Simulation summary

InS, isolated sheet, bilayer, parallel stacking, S over S by PBE+D3(BJ) → calculated electronic band gap 1.5 eV
In4Sb3As in #8 by PBE → calculated electronic band gap 0.0 eV
LiScSeS in #156, superlattice, 4/4 stacking by HSE06 → calculated electronic band gap 1.7 eV
W in #229 by WC → calculated electronic band gap 0.0 eV [measured: band gap = 0 eV (a metal, no gap)]
Sb2Se2Te, isolated sheet by r²SCAN → calculated electronic band gap 1.0 eV
MoSeTe, sheet, two layers, turned 180°, Se over Mo by LDA → calculated electronic band gap 0.7 eV
Bi2SeTe2, isolated sheet, 2L, parallel, top-layer Te over bottom-layer Se by HSE06@PBE → calculated electronic band gap 1.0 eV
Ag in #225 by SCAN → calculated electronic band gap 0.0 eV [measured: band gap = 0 eV (a metal, no gap)]
ZrSnSe2S2 in #156, superlattice, 4/4 stacking by PBE0 → calculated electronic band gap 1.6 eV
CdMg3Se2S2 in #8, superlattice, 1/1 stacking by PBE+D4 → calculated electronic band gap 2.2 eV
WS2, isolated sheet, bilayer, parallel stacking, S over S by PBEsol0 → calculated electronic band gap 2.9 eV
InGa2AlAs4 in #6 by PBEsol+D3(BJ) → calculated electronic band gap 0.3 eV
Ta2MoCo in #225 by revPBE → calculated electronic band gap 0.0 eV
WSeTe, isolated sheet, two monolayers stacked with a 180° twist, tellurium above tungsten by PBE+D3(BJ) → calculated electronic band gap 0.8 eV
Sn2SiGeC4 in #156, superlattice, 1/1 stacking by PBEsol → calculated electronic band gap 1.1 eV
RuOs in P-6m2, 3 + 3 superlattice by PBEsol → calculated electronic band gap 0.0 eV